Computed values

According to optB88-vdW, the Pb_Al defect in Cr3Si-type triniobium aluminide (on 1 of 8 sublattice sites) (remark: doubtful: it includes the strain energy of another functional's geometry) has a substitution energy E_sub of 1.21 eV.
According to LDA, the (110) surface of Ba2MoO6Y in Fm-3m, cubic (film 5.9 angstroms in thickness) has a work function of 2.50 eV.
At the r2SCAN+rVV10 level, Pb substituting for Al in ZnCrAlS4 in Imma (1 in 4) shows a substitution energy E_sub of 3.44 eV.
According to rev-vdW-DF2, a thin film exposing the (001) face of Mg2Sc2Zr (thickness: approx. 11 Å, indexing: ordered cell) has a calculated E_g of 0.00 eV.
According to r2SCAN+SOC, AuGe2In3Sr3 in P-62m, hexagonal (remark: doubtful: it includes the strain energy of another functional's geometry) has an enthalpy of formation of -0.67 eV atom⁻¹.
At the HSE12s level, Pd6CuAl2 in Fmmm shows a DOS near E_F (about ±0.2 eV) of 0.241 states/eV per atom.
According to optB86b-vdW, Cs2H6MnNa in P-3m1, trigonal has a net magnetic moment μ of 0.20 μ_B/atom.
According to HSE, the (100) surface of Bi2GeRh3 in Cmc2_1, orthorhombic (film 17.4 angstroms in thickness) has a work function of 4.36 eV.
At the r²SCAN level, delafossite silver indium oxide shows an atomic volume of 14.8 Å^3/atom. In experiments on it, the volume is 14.63 Å³/atom (diffraction).
According to PET-OMat-S (machine-learned potential), the Ta_Ti defect (site 2 of 2) in Ir3Rh3Ti2 in P-6m2, hexagonal (on 1 of 6 sublattice sites) has a substitution energy E_sub of -0.01 eV.
According to GGA-PBEsol, Li2MgCoF6 in R3 (remark: doubtful) has a calculated widest gap in the density of states around E_F of 1.173 eV.
At the LDA level, Cu4ZnAl in C2/m shows a calculated E_g of 0.00 eV.
At the LDA level, the (11-20) surface of ZrInSeS in R3m (7.2 Å film) shows a work function of 4.23 eV.
According to r²SCAN, the (101) surface of Hf2Sn in I4/mcm, tetragonal (film 12.9 angstroms in thickness) has a work function of 3.67 eV.
At the BEEF-vdW level, a neutral W-on-Ge antisite (next to 4 Mo, 5 Si and 1 W) in W2MoGe2Si4 in I4mm (36-atom cell, from the pure elements) (remark: doubtful: it includes the strain energy of another functional's geometry) shows a formation energy of 2.71 eV.
At the GGA-PBEsol level, the (001) surface of C2Hf2Ti in C2/m, monoclinic (film 17.6 angstroms in thickness) shows a work function of 2.95 eV.
According to PBEsol0, K2MgS3SeZr in Pm, monoclinic has a calculated E_g of 2.46 eV.
According to r2SCAN+SOC, Bi2SSc2Sr2 in I4/mmm, tetragonal has a DOS near E_F (about ±0.4 eV) of 0.937 states/eV per atom.
According to HISS, the (11-20) surface of CaCdPH in P63mc (6.3 Å film) has a valence band maximum below the vacuum level of 5.14 eV.
According to PET-OMat-S (machine-learned potential), CN3Zr6 in C2, monoclinic has an incompressibility of 173 GPa.
At the GGA-PBEsol level, Mn8FeNi3As4 in P-43m shows an atomic volume of 11.5 Å^3/atom.
According to r²SCAN, the (001) surface of Ag2SrTe2 in C2/c, monoclinic (film 10.1 angstroms in thickness) has a surface energy σ of 0.21 J/m².
According to GGA-PBEsol, Fe5Ir4 in I4/mmm, tetragonal has a DOS near E_F (about ±0.2 eV) of 1.361 states/eV per atom, a spin polarisation of the electronic states near the Fermi level of 4.61 % and a highest spin magnetic moment among all atomic sites of 1.946 Bohr magnetons.
At the HSEsol level, Cu substituting for Fe in ZrFe3B2 in P6/mmm (1 in 18) shows a DOS near E_F (about ±0.4 eV) of 0.329 states/eV per atom, a spin polarisation of the electronic states near the Fermi level of 31.13 %, a net spin magnetic moment per cell of 28.61 Bohr magnetons and a highest spin magnetic moment among all atomic sites of 2.534 Bohr magnetons.
At the HSE12 level, the (100) surface of BaMn2Bi2 in I4/mmm (4.5 Å film) (remark: not the ground state; doubtful) shows a work function of 3.61 eV.
At the r2SCAN+rVV10 level, a two-dimensional crystal of PtSe4Sn in C2/m, monoclinic (layer number N = 1) shows an avg. NN distance r_NN of 2.551 Å, a separation of the outermost nuclei along the surface normal of 3.010 Å, a cell length a of 3.759 Å and a lattice parameter b of 6.494 Å.
According to r2SCAN-L, the Pb_Mg defect in CuGa2LaMg in I-4m2, tetragonal (on 1 of 5 sublattice sites) (remark: doubtful: it includes the strain energy of another functional's geometry) has a substitution energy E_sub of 0.27 eV.
At the r2SCAN+D3(BJ)-ATM level, CaLaPt4Sn2 in P-6m2, hexagonal shows a DOS near E_F (about ±0.4 eV) of 0.472 states/eV per atom.
According to HSE03, the (001) surface of CuTa in P4/nmm, tetragonal (film 15.1 angstroms in thickness) has a calculated E_g of 0.00 eV.
At the GGA-PBEsol level, the (10-10) surface of Pd6ScSn2 in P-62m, hexagonal (film 12.9 angstroms in thickness) shows a work function of 4.74 eV.
At the PET-MAD-S 1.6 (machine-learned potential) level, CdLi3Rb3S6Zn2 in F222, orthorhombic shows an incompressibility of 30 GPa.
At the GGA-PBEsol level, the neutral V_Rb defect (10-fold site) in P3Rb2 in Fmmm, orthorhombic (30 atoms per supercell) (remark: doubtful) shows a net spin magnetic moment per cell of 0.368 Bohr magnetons and a highest spin magnetic moment among all atomic sites of 0.028 Bohr magnetons.